[PET-OMAD-S (machine-learned potential)] orthorhombic CdHgZn3Se5 (space group Imm2): incompressibility = 57 GPa
[PET-OMAD-S (machine-learned potential)] orthorhombic ScPb2NbO6 (space group Amm2) (remark: without LO-TO splitting): highest Γ-point phonon frequency = 710 cm^-1
[OFR2] LiFeZr2O6 (space group R3): V/N = 11.4 Å3/atom
[DFT-r2SCAN] InGa5P5As (space group P3m1): computed energy band gap = 1.31 eV
[MS-PBEl] Heusler Co2MnGa (space group Fm-3m), +3% uniaxial deformation along [111]: magnetization M = 1.04 μB per atom [measured: unstrained Co2MnGa (L21 full Heusler (Cu2MnAl type), Fm-3m): saturation moment per atom = 1.012 μB (magnetometry)]
[DFT-r2SCAN] monoclinic CaSrSb2As2 (space group Pm): ΔHf = -0.83 eV per atom
[DFT-PBEsol] orthorhombic Cs2ThBr3Cl2I (space group Fmm2) (remark: doubtful: the cell and its end members may not have kept one structure): ΔH_mix relative to Cs2ThBr5I (I4mm) and Cs2ThCl5I (I4mm) = -0.141 meV atom⁻¹
[MS0] monoclinic BeZnCd4S6 (space group Cm): ΔHf = -0.77 eV per atom
[MACE-MPA-0 (machine-learned potential)] alpha-diplatinum silicide (remark: doubtful; without LO-TO splitting): highest Γ-point phonon frequency = 304 cm^-1
[DFT-HSE06] monoclinic RuPSe (space group P21/c), pressurized to 6 GPa: V/N = 15.5 Å3/atom
[vdW-DF2] rhombohedral Tl3VSeS3 (space group R3m) (remark: doubtful): orientationally averaged effective hole mass (harmonic average) = 0.941 m_e
[r2SCAN+D4] orthorhombic silver aluminate, +2.4% shear, axes [001] and [010]: mean clamped-ion dielectric constant = 3.857, static refractive index n(0) averaged over directions = 1.964
[PBEsol+D3(BJ)] orthorhombic LaZn2InGe (space group Imm2): V/N = 19.7 Å3/atom
[DFT-PBEsol] NiAgIn (space group Imma): longitudinal wave velocity of the polycrystalline aggregate = 4.317 km s⁻¹, isotropic aggregate VS = 2.249 km s⁻¹, Debye temperature derived from elastic moduli = 285.9 K
[DFT-PBEsol] orthorhombic Mn6Al2GaSi3 (space group Immm): magnetization M = 0.97 μB per atom
[r2SCAN0] monoclinic Mg2Zn2S3Se (space group Pm), -1.6% uniaxial deformation along [010]: computed smallest valence-to-conduction band gap at the same k-point = 4.361 eV